Computed values

LDA predicts that a (11-20)-oriented surface of rhombohedral Al₂CuNi in R3m (slab thickness = 8.2 Å) (remark: doubtful: it includes the strain energy of another functional's geometry) has an E_surf of 1.65 J m⁻².
PBEsol gives a (010)-oriented surface of orthorhombic CdMg₂S₂Se in Cmc2₁ (slab thickness = 10.7 Å) an E_surf of 0.49 J m⁻².
r2SCAN+D3(BJ)-ATM predicts that a neutral vacancy on the Y sublattice in a sheet of YHSe₂ (32 atoms per supercell, pure elements as reference) has an E_f of 8.38 eV.
PET-OMat-S (machine-learned potential) gives triclinic RbCl₃ in P-1 a formation energy of -1.22 eV per atom.
r2SCAN gives rhombohedral Ni₃Co₃W₂ in R32 an electronic DOS in a window of about ±0.2 eV centered on the Fermi energy of 0.650 states/eV per atom.
r2SCAN gives a (100)-oriented surface of tetragonal InAg₃ in I4/mmm (slab thickness = 8.3 Å) an E_surf of 0.91 J m⁻².
DD-PBE0 gives a neutral Ga vacancy (site 1 of 2) in In3Ga2Al3N8 in Cmm2 (32-atom cell) (remark: doubtful: a hybrid seldom loses a moment, so this one has probably kept a false state from its start) a computed largest gap near EF of 1.103 eV, a computed gap between the highest occupied and lowest unoccupied levels of 0.000 eV, a net spin magnetization integrated over the cell of 0.000 Bohr magnetons and a highest spin moment of any atom of 0.000 Bohr magnetons.
r2SCAN predicts that Fe substituting for Mn in Mn2IrN in P-6m2 (1 in 18) has a substitution energy E_sub of 0.68 eV.
PBEsol predicts that Cd substituting for In (site 2 of 2) in In3Ga5Sb8 in P-4m2 (1 in 6) (remark: doubtful) has a substitution energy E_sub of 0.31 eV.
r2SCAN predicts that monoclinic Al₁₀Ir₃NiCo₄Pt₂ in Cm (remark: doubtful) has a cell volume per atom of 12.9 Å^3/atom.
r2SCAN+SOC gives Se at the P position (site 1 of 3) in monoclinic W₂P₃ in C2/m (1 of 18 replaced) (remark: doubtful: it includes the strain energy of another functional's geometry) a substitution energy E_sub of 0.40 eV.
r2SCAN+rVV10 gives Cl at the O position (next to 2 In and 1 Ir) in monoclinic InIrO₄ in P2₁/c (1 of 16 replaced) an electronic DOS in a window of about ±0.4 eV centered on the Fermi energy of 0.445 states/eV per atom.
HISS predicts that a (110)-oriented surface of tetragonal In₂PdZr in P4/mmm (slab thickness = 4.5 Å) (remark: doubtful: it includes the strain energy of another functional's geometry) has an E_surf of 1.29 J m⁻².
r2SCAN predicts that roterbärite (BiPdCuSe₃) has a lattice parameter a of 5.117 Å, a b-axis length of 8.052 Å, a unit-cell parameter c of 13.46 Å, a density ρ of 7.377 g/cm3, a mean distance to the closest neighbouring atom of 2.461 Å and a min. internuclear distance of 2.374 Å. Measurements on BiPdCuSe3 (P212121) find a = 5.005, b = 7.992, c = 13.597 Å (diffraction, on the paper's own axes).
LDA predicts that Nb at the Mo position in orthorhombic H₂MoO₃Cl₂ in Pmn2₁ (1 of 4 replaced) has a net spin magnetization integrated over the cell of 0.995 Bohr magnetons and a highest spin moment of any atom of 0.464 Bohr magnetons.
LAK predicts that triclinic TiZrHf₂AsS₇ in P1 (pair in the far arrangement) has a computed largest gap near EF of 0.433 eV and a computed gap between the highest occupied and lowest unoccupied levels of 0.000 eV.